Simulation summary

- Pb<sub>3</sub>Sn<sub>2</sub>SeTe<sub>4</sub> [I4mm], +1.2% uniaxial deformation along [100]: HSE average volume per atom 33.0 Å³/atom
- BeInAlSe<sub>2</sub>S<sub>2</sub> [C2]: mBEEF excess enthalpy over a mechanical mixture of I-4 BeInAlSe<sub>4</sub> and I-4 BeInAlS<sub>4</sub> 5.179 meV per atom
- KSeO<sub>4</sub> [P-1]: MACE-MPA-0 (machine-learned potential) lowest optical-branch frequency at the BZ center (negative for an imaginary mode) 44.29 1/cm
- NiAs-type MgO [P6<sub>3</sub>/mmc]: GGA-PBEsol (remark: without LO-TO splitting) highest optical phonon frequency at Γ 611 1/cm; vs measured: MgO (rocksalt, Fm-3m): highest zone-centre phonon 401 cm⁻¹ (powder, IR absorption)
- ZrFe5O3 [P31m], on the lattice of ZrTi5O3: HSE average DOS within approximately ±0.2 eV of the Fermi level 0.228 states/eV per atom, spin polarisation in the vicinity of the Fermi level -66.20 %, maximum site-projected spin moment 3.504 μ_B
- InCu3O2 [P2]: PBEsol+D3 (remark: doubtful: it includes the strain energy of another functional's geometry) enthalpy of formation -0.31 eV/atom
- Mg2Cd2STe3 [Cm]: PET-OMAD-S (machine-learned potential) average volume per atom 30.9 Å³/atom
- ordered InAl<sub>0.5</sub>Ga<sub>0.5</sub>S<sub>3</sub> [P1], lattice fixed to that of In<sub>2</sub>AlGaSe<sub>6</sub>: r²SCAN lowest optical-branch frequency at the BZ center (negative for an imaginary mode) 55.40 1/cm, mean electronic dielectric constant ε<sub>∞</sub> 4.931, direction-averaged n(0) 2.221
- ordered In<sub>0.875</sub>Al<sub>0.125</sub> [P-6m2]: HSE (remark: doubtful: it includes the strain energy of another functional's geometry) enthalpy of formation 0.08 eV/atom
- Mg<sub>2</sub>PbGeP<sub>2</sub>As<sub>2</sub> [C2]: vdW-DF2 average volume per atom 27.9 Å³/atom
- RaTe2 [C2/c]: GGA-PBEsol enthalpy of formation -1.09 eV/atom
- Mg<sub>4</sub>As<sub>2</sub>O [I4/mmm]: MACE-MPA-0 (machine-learned potential) lowest optical-branch frequency at the BZ center (negative for an imaginary mode) 82.99 1/cm